Calculated properties

Ni9SiTe2 (P4mm) by DFT-r2SCAN (remark: the magnetic order is undecided) → maximum local magnetic moment 0.85 μB, saturation magnetisation μ_0M_s 0.15 T, absolute spin polarisation at the Fermi level 28 %, energy gain of the FM state over the most stable alternative spin configuration 2 meV per magnetic atom
orthorhombic PtFeSi (Pnma, #62) by DFT-r2SCAN → maximum local magnetic moment 2.64 μB, saturation magnetisation μ_0M_s 0.00 T, absolute spin polarisation at the Fermi level 0.00 %, energy gain of the FM state over the most stable alternative spin configuration -17 meV per magnetic atom
orthorhombic Ni2CoV (Cmcm, #63) by DFT-r2SCAN → maximum local magnetic moment 1.36 μB, saturation magnetisation μ_0M_s 0.00 T, absolute spin polarisation at the Fermi level 0.00 %
Sc2Fe3Al (P63/mmc) by DFT-r2SCAN → maximum local magnetic moment 2.42 μB, saturation magnetisation μ_0M_s 0.00 T, absolute spin polarisation at the Fermi level 0.00 %, energy gain of the FM state over the most stable alternative spin configuration -22 meV per magnetic atom
tetragonal Bi4Ni3Mn2 (P4_2/m, #84) by DFT-r2SCAN → maximum local magnetic moment 3.84 μB, saturation magnetisation μ_0M_s 0.53 T, absolute spin polarisation at the Fermi level 34 %, energy gain of the FM state over the most stable alternative spin configuration 16 meV per magnetic atom
tetragonal Ni2TbSi3 (I4/mmm, #139) by DFT-r2SCAN (remark: 4f moments left out; the magnetic order is undecided) → maximum local magnetic moment 0.40 μB, saturation magnetisation μ_0M_s 0.05 T, absolute spin polarisation at the Fermi level 10 %, energy gain of the FM state over the most stable alternative spin configuration 0.0 meV per magnetic atom
cubic NpThO4 (Fd-3m, #227) by DFT-r2SCAN → maximum local magnetic moment 2.69 μB, saturation magnetisation μ_0M_s 0.42 T, energy gain of the FM state over the most stable alternative spin configuration 3 meV per magnetic atom
CeTm2Co (Pnma) by DFT-r2SCAN (remark: 4f moments left out) → maximum local magnetic moment 0.41 μB, saturation magnetisation μ_0M_s 0.13 T, absolute spin polarisation at the Fermi level 71 %, energy gain of the FM state over the most stable alternative spin configuration 17 meV per magnetic atom
MgNi2O4 (Imma) by r2SCANh → maximum local magnetic moment 1.65 μB, saturation magnetisation μ_0M_s 0.00 T, energy gain of the FM state over the most stable alternative spin configuration -125 meV per magnetic atom
triclinic W12Y11SbO48 (P1, #1) by r2SCAN+U (remark: the magnetic order is undecided) → maximum local magnetic moment 0.44 μB, saturation magnetisation μ_0M_s 0.15 T, energy gain of the FM state over the most stable alternative spin configuration 0.0 meV per magnetic atom
orthorhombic Fe4Sr2GeAs3 (Pmn2_1, #31) by DFT-r2SCAN → maximum local magnetic moment 2.94 μB, saturation magnetisation μ_0M_s 0.04 T, absolute spin polarisation at the Fermi level 52 %, energy gain of the FM state over the most stable alternative spin configuration -103.1 meV per magnetic atom
orthorhombic ScLa7 (Cmmm, #65) by DFT-r2SCAN → maximum local magnetic moment 0.71 μB, saturation magnetisation μ_0M_s 0.00 T, absolute spin polarisation at the Fermi level 0.00 %, energy gain of the FM state over the most stable alternative spin configuration -31 meV per magnetic atom
monoclinic Mn2GeSi (P2_1, #4) by DFT-r2SCAN → maximum local magnetic moment 2.38 μB, saturation magnetisation μ_0M_s 0.98 T, absolute spin polarisation at the Fermi level 32 %, energy gain of the FM state over the most stable alternative spin configuration 28 meV per magnetic atom; vs measured: MnSi0.5Ge0.5 (alloy, B20 cubic chiral, P213): saturation moment per atom 0.5 μB (high-field magnetization)
monoclinic Ta2Sc6C7 (C2/m, #12) by DFT-r2SCAN (remark: the magnetic order is undecided) → maximum local magnetic moment 0.05 μB, saturation magnetisation μ_0M_s 0.06 T, absolute spin polarisation at the Fermi level 12 %
monoclinic CoCd2TeO6 (P2_1/c, #14) by r2SCAN+U → maximum local magnetic moment 2.62 μB, saturation magnetisation μ_0M_s 0.00 T, energy gain of the FM state over the most stable alternative spin configuration -4 meV per magnetic atom
rhombohedral BiGdO3 (R-3, #148) by DFT-r2SCAN → maximum local magnetic moment 6.85 μB, saturation magnetisation μ_0M_s 0.00 T, energy gain of the FM state over the most stable alternative spin configuration -3 meV per magnetic atom
monoclinic TaCoSr2O6 (Cm, #8) by DFT-r2SCAN → maximum local magnetic moment 2.81 μB, saturation magnetisation μ_0M_s 0.00 T
cubic Ni3CoH4 (Pm-3m, #221) by DFT-r2SCAN → maximum local magnetic moment 1.56 μB, saturation magnetisation μ_0M_s 0.00 T, absolute spin polarisation at the Fermi level 0.00 %, energy gain of the FM state over the most stable alternative spin configuration -33 meV per magnetic atom
triclinic RhNi18Mg17O36 (P-1, #2) by r2SCAN+U → maximum local magnetic moment 1.65 μB, saturation magnetisation μ_0M_s 0.00 T
norbergite-type Fe3BO6 by r2SCAN+U → maximum local magnetic moment 3.89 μB, saturation magnetisation μ_0M_s 0.00 T, energy gain of the FM state over the most stable alternative spin configuration -199 meV per magnetic atom
hexagonal CoAc2Si (P6_3/mmc, #194) by r2SCAN+rVV10 (remark: the magnetic order is undecided) → maximum local magnetic moment 0.78 μB, saturation magnetisation μ_0M_s 0.02 T, absolute spin polarisation at the Fermi level 13 %, energy gain of the FM state over the most stable alternative spin configuration -3 meV per magnetic atom
tetragonal Al6Rh7Cr46 (I4/mmm, #139) by DFT-r2SCAN (remark: the magnetic order is undecided) → maximum local magnetic moment 2.61 μB, saturation magnetisation μ_0M_s 0.08 T, absolute spin polarisation at the Fermi level 9 %
rhombohedral Cu2O3 (R-3c, #167) by r2SCAN+U → maximum local magnetic moment 0.88 μB, saturation magnetisation μ_0M_s 0.00 T, energy gain of the FM state over the most stable alternative spin configuration -99 meV per magnetic atom
monoclinic VNb16Ni7O48 (C2, #5) by r2SCAN+U (remark: the magnetic order is undecided) → maximum local magnetic moment 2.09 μB, saturation magnetisation μ_0M_s 0.16 T, energy gain of the FM state over the most stable alternative spin configuration -2 meV per magnetic atom
Ca6NiCu5As6 (P-62m) by DFT-HSE06 → maximum local magnetic moment 0.22 μB, saturation magnetisation μ_0M_s 0.01 T
Zr4H (P3m1) by DFT-r2SCAN (remark: the magnetic order is undecided) → maximum local magnetic moment 0.06 μB, saturation magnetisation μ_0M_s 0.03 T, absolute spin polarisation at the Fermi level 13 %
CuV2O6 (Pbam) by r2SCAN+U+rVV10 → maximum local magnetic moment 0.72 μB, saturation magnetisation μ_0M_s 0.00 T, energy gain of the FM state over the most stable alternative spin configuration -10 meV per magnetic atom; vs measured: CuV2O6 (triclinic, P-1): ordered moment 0.7 μB (for Cu, 0 K, powder neutron diffraction with NMR extrapolation)
tetragonal Ni4Fe2MnTiSb4 (P-42m, #111) by DFT-r2SCAN → maximum local magnetic moment 4.05 μB, saturation magnetisation μ_0M_s 0.00 T, absolute spin polarisation at the Fermi level 0.00 %, energy gain of the FM state over the most stable alternative spin configuration -75 meV per magnetic atom
tetragonal ZnPt10OsNi4 (P4/mmm, #123) by DFT-r2SCAN → maximum local magnetic moment 1.16 μB, saturation magnetisation μ_0M_s 0.26 T, absolute spin polarisation at the Fermi level 42 %
triclinic MoScCu8Tl22Br48 (P-1, #2) by r2SCAN+U+rVV10 (remark: the magnetic order is undecided) → maximum local magnetic moment 2.32 μB, saturation magnetisation μ_0M_s 0.02 T, energy gain of the FM state over the most stable alternative spin configuration 0.0 meV per magnetic atom
orthorhombic GeIr2O6 (Cmmm, #65) by DFT-r2SCAN → maximum local magnetic moment 0.37 μB, saturation magnetisation μ_0M_s 0.00 T, absolute spin polarisation at the Fermi level 0.00 %, energy gain of the FM state over the most stable alternative spin configuration -6 meV per magnetic atom
orthorhombic Ir5Ga4SiO20 (Cmmm, #65) by DFT-r2SCAN → maximum local magnetic moment 0.71 μB, saturation magnetisation μ_0M_s 0.00 T, absolute spin polarisation at the Fermi level 0.00 %, energy gain of the FM state over the most stable alternative spin configuration -59 meV per magnetic atom